Compound & Space group & Case & experimental value & Functional & Remark & Result \\
\hline
VPt$_2$Al & Fm$\bar{3}$m & - & - & DFT-PBEsol & without LO-TO splitting & top optical phonon 273 cm-1 \\
K$_4$H$_3$F & I4/mmm & - & - & DFT-HSE06 & - & volume 21.7 Å³/atom \\
LiMgSeCl & R3m & - & - & DFT-HSE06 & - & mean electron mass 0.30 m_e \\
MgCd$_5$S$_2$Te$_4$ & P3m1 & - & - & DFT (LDA) & doubtful: the gap is so narrow that the bands may be crossed or inverted & calculated band gap 0.11 eV \\
CaCd2ZnSe4 & R3m & - & - & DFT-PBEsol & without LO-TO splitting & top optical phonon 253 cm-1 \\
InGaTe$_3$ & Cmc2$_1$ & - & - & HSE06+D3(BJ) & - & calculated band gap 0.92 eV \\
Ag4SiGeSe6 & Cm & - & - & SevenNet-l3i5 (machine-learned potential) & - & volume 26.2 Å³/atom \\
Si & - & - & volume 20.02 Å³/atom (300 K, diffraction) & DFT-r2SCAN & - & volume 20.2 Å³/atom \\
Be2HgZnS4 & Cm & on the lattice of Be2HgZnSe4 & - & DFT-r2SCAN & without LO-TO splitting & top optical phonon 489 cm-1 \\
ScZr$_4$Cd & Cmmm & - & - & PET-MAD-S 1.6 (machine-learned potential) & without LO-TO splitting & top optical phonon 191 cm-1 \\
Pb$_2$CrSbO$_6$ & C2/m & - & - & DFT-r2SCAN & - & mean electron mass 0.56 m_e \\
ScHfTi2C4 & P2/m & - & - & DFT-r2SCAN & - & electron-phonon coupling constant λ 0.278; electrons' mean free path at 300 K 15.31 nm \\
Au$_2$AgZn & P4/mmm & - & - & MACE-MPA-0 (machine-learned potential) & - & lowest optical phonon at the zone centre (negative if imaginary) 56.05 cm⁻¹ \\
Mg$_4$IrPtSi$_2$ & P$\bar{6}$m2 & - & - & DFT-PBEsol & - & lowest optical phonon at the zone centre (negative if imaginary) 79.62 cm⁻¹; resistivity from phonons at 300 K (in the basal plane) 5.630 μΩ cm; electron-phonon coupling constant λ 0.169; electrons' mean free path at 300 K 25.00 nm \\
CaMg$_2$Cu$_3$ & P4/mmm & - & - & r²SCAN+SOC & - & energy of formation -0.01 eV/atom \\
pyrite-type SiO$_2$ & - & at 3 GPa & SiO2 (quartz, P3121) at ambient pressure: band gap 9.0 eV (approximate) & PBE0 & - & calculated band gap 7.55 eV \\